Compound	Space group	Case	Method	Remark	Result	lab value
Ca3SiO5	P-43m	-	r2SCAN+D4	-	V/N 13.5 A^3/atom	Ca3SiO5 (Cm): volume 13.36 Å³/atom (diffraction)
ordered Sn0.25Si0.75O2	C2/m, No. 12	-	r²SCAN	-	bulk modulus K 283 GPa	-
C1 Ge4 Sn1	P3m1, No. 156	-	r²SCAN	-	V/N 21.1 A^3/atom	-
Ag1 B1 Cu1 Ga1 O4	I-4, No. 82	-	MS1	-	ΔHf -1.33 eV per atom	-
ordered LaP0.5Sb0.5	P4/mmm, No. 123	-	r²SCAN	without LO-TO splitting	highest-frequency Γ mode without LO–TO splitting 160 cm-1	-
Cu1 Pt2 W1	P4/mmm, No. 123	+1.5% biaxial strain in the (100) plane	PET-OMAD-S (machine-learned potential)	without LO-TO splitting	highest-frequency Γ mode without LO–TO splitting 196 cm-1	-
La3C	R-3m	on the lattice of Y3C	HSE06	-	near-Fermi-level density of states (DOS, window half-width ≈ 0.2 eV) 0.838 states/eV per atom; average vF 3.421 10⁵ m/s	-
15R-SiC	R3m, No. 160	-0.8% uniaxial strain along [11-20]	r²SCAN	-	frequency of the lowest Γ-point optical mode (negative values denote imaginary frequencies) 169.8 cm-1	-
Ga1 Mg2 Sn1	I4/mmm, No. 139	on the lattice of Mg2AlSn	HISS+SOC	-	near-Fermi-level density of states (DOS, window half-width ≈ 0.2 eV) 0.361 states/eV per atom; average vF 14.45 10⁵ m/s	-
InGa3As2Sb2	R3m	+3% biaxial strain in the (11-20) plane	PBEsol	without LO-TO splitting	highest-frequency Γ mode without LO–TO splitting 234 cm-1	-
alpha-TeO2	P41212	-	SevenNet-l3i5 (machine-learned potential)	-	V/N 15.7 A^3/atom	volume 14.70 Å³/atom (diffraction)
In1 Ni1 Sn1	Ima2, No. 46	-	PET-OMat-S (machine-learned potential)	-	highest Gamma-point phonon wavenumber of the calculated cell 180.4 cm-1	-
Ba1 Cu2 N1 Si2	I4/mmm, No. 139	-	PBEsol	-	near-Fermi-level density of states (DOS, window half-width ≈ 0.2 eV) 0.303 states/eV per atom; modulus of rigidity (Hill average) 49.28 GPa; polycrystalline Young's modulus (Hill) 127.8 GPa; C11 160.2 GPa; C12 56.83 GPa; C13 75.50 GPa	-
RbAgGaF5	Pmmm	on the lattice of RbKGaF5	r2SCAN+D4	-	frequency of the lowest Γ-point optical mode (negative values denote imaginary frequencies) -48.26 cm-1; average ε∞ 2.131; long-wavelength refractive index n∞ averaged over polarisation directions 1.460	-
Ca3 Cu2 P4 Zn2	P-3m1, No. 164	-	HSE06	-	ΔHf -0.90 eV per atom	-
delta-Ni2Al3	-	-	r²SCAN	-	frequency of the lowest Γ-point optical mode (negative values denote imaginary frequencies) 208.3 cm-1	-
B19 TiAu	Pmma	+1.5% biaxial strain in the (001) plane	PBEsol	-	total magnetic moment per atom 0.28 μB/atom	-
PtAg2Cu3	P-6m2	-	MACE-MPA-0 (machine-learned potential)	-	frequency of the lowest Γ-point optical mode (negative values denote imaginary frequencies) 38.68 cm-1	-
LaAgAs	P-6m2	-	vdW-DF-C09	-	V/N 23.6 A^3/atom	-
PdTe5	P2/m	+5.4% shear strain between [100] and [010]	HSE06	without LO-TO splitting	highest-frequency Γ mode without LO–TO splitting 189 cm-1	-
Mg3NSb	Pm-3m	at 6 GPa	evGW0@PBEsol	-	calculated band-gap energy 1.62 eV	Mg3NSb (Pm-3m): smallest direct gap 1.3 eV (film, 295 K, optical absorption onset)
ordered Sn0.2Ge0.1Si0.7	Imm2, No. 44	-	PET-OMat-S (machine-learned potential)	-	bulk modulus K 70 GPa	-
ZrPtSn	F-43m	+3% uniaxial strain along [001]	HSE06	-	calculated band-gap energy 1.23 eV	-
In1 Na3 P2	Ibam, No. 72	-	HLE17	-	calculated band-gap energy 1.53 eV	In1 Na3 P2 (P21/c): band gap 1.37 eV (powder, UV-Vis reflectance)